Calculated properties

MoW₃O₁₂ [P4], under biaxial strain of -0.75% in the (001) plane by GGA-PBE (remark: without LO-TO splitting) => highest-frequency Γ mode without LO–TO splitting 1032 cm-1
antifluorite K2Se [Fm-3m], +3% biaxial strain in the (001) plane, other dimensions held by GGA-PBEsol (remark: without LO-TO splitting) => highest-frequency Γ mode without LO–TO splitting 115 cm-1
SnZrBa₂O₆ [Fm3̄m], [001]–[110] shear strain: +3.6% by GGA-PBEsol (remark: without LO-TO splitting) => highest-frequency Γ mode without LO–TO splitting 770 cm-1
ZnTe [P6422], +1.5% biaxial strain in the (0001) plane by r2SCAN meta-GGA (remark: without LO-TO splitting) => highest-frequency Γ mode without LO–TO splitting 186 cm-1 [lab value: unstrained ZnTe (F-43m): highest zone-centre phonon = 176.8 cm⁻¹ (inelastic neutron scattering at room temperature)]